Calculated properties

## YMgCo2Ni2 (Imm2, No. 44), (010) face, slab: large
r2SCAN meta-GGA results
*COOH adsorption energy ΔE from r2SCAN: -2.60 eV
*HCOO adsorption energy ΔE from r2SCAN: -3.39 eV
adsorption energy of COOH relative to that of HCOO at the r²SCAN level: 0.791 eV

## PrMg8Zn4 (I4/mmm, No. 139), (210) face
r2SCAN meta-GGA results
specific surface energy: 1.03 J/m2

## Cs4Cu3F10 (C2/m), (11-1) surface
r2SCAN+U+rVV10 results
specific surface energy: 0.41 J/m2

## PbZrO4 (I41/a, No. 88)
r2SCAN meta-GGA results
calculated density: 8.23 g/cm3
decomposition energy (negative if stable): 46 meV atom⁻¹
cohesive energy of the solid: 5.59 eV atom⁻¹

## ZrGeO4 (I41/a)
G0W0 with the Bethe-Salpeter equation (from r2SCAN) results
remark: estimated for the indirect exciton, with the direct one at 5.77 eV
theoretical G0W0+BSE optical gap: 5.63 eV

## Bi2Te2O5(TeO3)2 (P21/c)
r2SCAN meta-GGA results
mean atomic volume: 15.6 A^3/atom
measured: volume 15.40 Å³/atom (diffraction)

## Cs16Ag8Sc7InBr48 (Fm-3m, No. 225)
HSEsol results
mean atomic volume: 32.4 A^3/atom

## cubic double perovskite Sr2AlSbO6
derived from HSE06, and from the study of doping limits (r2SCAN, against HSE06's band edges) results
energy difference between the n-type and p-type doping limits: 2.57 eV

## Ca3Sn2O7 (Cmc21, No. 36), start: r²SCAN
G₀W₀@r2SCAN results
smallest vertical quasi-particle gap at the G₀W₀ level with an r²SCAN reference: 5.13 eV
difference between the direct and fundamental band gaps (G0W0 from r2SCAN): 0.06 eV

## hcp Mg (P63/mmc)
r2SCAN meta-GGA results
total magnetic moment per atom: 0.00 μB per atom

## Co14Pd (P42/mnm, No. 136), (100) face
r2SCAN meta-GGA results
specific surface energy: 2.27 J/m2

## CuHgGaTe3 (Cm, No. 8)
r2SCAN+rVV10 results
total magnetic moment per atom: 0.00 μB per atom

## Ca3SnTe4 (P4/mmm, No. 123)
r2SCAN meta-GGA results
mean atomic volume: 32.6 A^3/atom

## LiNi5Ge3 (P63/mcm, No. 193)
r2SCAN meta-GGA results
√⟨v_F²⟩: 4.10 10⁵ m/s
unscreened plasma frequency along a: 4.68 eV
plasma frequency along the b axis: 4.68 eV
plasma frequency along the c axis: 3.87 eV

## Ba3Ir(CN)3 (P63/m, No. 176)
HSE06 hybrid DFT results
theoretical bandgap energy: 1.17 eV

## Na2BaSi2O6 (P21)
an optimally tuned hybrid (PBE-based) results
tuned short-range Hartree–Fock exchange fraction: 38.5 %
quadratic spread of the Wannier function used to tune the functional: 0.91 Å²

## Sc4Ga2O (I4/mmm)
r2SCAN meta-GGA results
mean atomic volume: 18.5 A^3/atom

## CdIn2Br4 (Pbam, No. 55)
HSEsol results
mean atomic volume: 32.1 A^3/atom

## ordered Ga0.25Al0.75As (P-43m, No. 215)
HSE06 hybrid DFT results
theoretical minimum direct band gap: 2.07 eV
calculated density: 4.08 g/cm3
decomposition energy (negative if stable): 3 meV atom⁻¹
measured: Ga0.25Al0.75As (alloy, F-43m): smallest direct gap 2.42 eV (300 K, Schottky barrier photoresponse)

## NbMn (Pm-3m)
r2SCAN meta-GGA results
shear modulus G: 106 GPa
Young's modulus E: 277 GPa

## Cu3AsSeS3 (Cm, No. 8), (010) face
r2SCAN meta-GGA results
remark: on (010), C next to Cu, H to S
dissociation barrier of adsorbed CH4 (r2SCAN): 2.27 eV
activation barrier Ea for dissociative adsorption of CH4(g) calculated with the r2SCAN functional: 2.11 eV
final-state energy for CH4 dissociation onto adjacent sites (r2SCAN): 1.25 eV
CH4 dissociation TS energy (r2SCAN): 2.11 eV

## ordered BeGeAs0.5P1.5 (C2, No. 5)
r2SCAN+rVV10 results
mean atomic volume: 17.9 A^3/atom

## Heusler Ru2TaGa (Fm-3m)
r2SCAN+rVV10 results
calculated density: 13.03 g/cm3
cohesive energy of the solid: 6.81 eV atom⁻¹
N(EF): 0.017 per eV per atom

## α-Ta2C (P-3m1, No. 164), species: O2
r2SCAN meta-GGA results
energy release (−ΔE) on reactive uptake of O2: 8.14 eV per molecule
relative mass taken up as O2 in the first step: 7.1 %

## RbAuSnSe3 (C2/m, No. 12)
r2SCAN+rVV10 results
calculated density: 5.51 g/cm3
decomposition energy (negative if stable): 42 meV atom⁻¹
cohesive energy of the solid: 3.32 eV atom⁻¹

## CoNi3Si8 (Pm-3m, No. 221), (100) face, ISPIN = 1
RPBE results
WF: 4.47 eV

## 2H-WSe2 (P63/mmc), Sb on Se's site
a hydrogen-like model (on r2SCAN+rVV10's band mass) results
remark: a hydrogen-like estimate
acceptor ionisation energy (EA − EV): 0.09 eV
min(ET − EV, EC − ET) for the deepest defect level: 0.09 eV

## Na3Pd20P6 (Fm-3m)
r2SCAN meta-GGA results
theoretical bandgap energy: 0.00 eV

## La2MgO2Se2 (P-4m2, No. 115)
r2SCAN, of the electrons alone, at long wavelengths results
optical refractive index: 2.279
linear birefringence: 0.078

## Ca2MgAsN (P21/m, No. 11)
r2SCAN meta-GGA results
shear modulus G: 38 GPa
Young's modulus E: 93 GPa

## ZrSi2 (Cmcm, No. 63), (111) face
r2SCAN meta-GGA results
specific surface energy: 1.54 J/m2

## Rb2S3 (Cmc21, No. 36)
r2SCAN+rVV10 results
heat of formation: -0.98 eV atom⁻¹